Calculated properties

PET-OMAD-S (machine-learned potential) run on MgAg in Pm-3m, cubic (remark: without LO-TO splitting) finished: highest zone-center phonon = 210 cm⁻¹
HSE03 run on MoSe2, isolated sheet, uniaxial ΔL/L0 = +1.2% along the in-plane direction orthogonal to a shortest lattice vector finished: calculated band gap = 1.84 eV
r2SCAN meta-GGA run on ZrGeTe in P4/nmm finished: calculated band gap = 0.00 eV; vs expt.: band gap 0 eV (tetragonal ZrSiS-type (PbFCl-type), metallic, no gap)
PBE+D3(BJ) run on WMo3Te8 in Pm, monoclinic finished: density of states within about 0.4 eV of the Fermi level = 0.351 states/eV per atom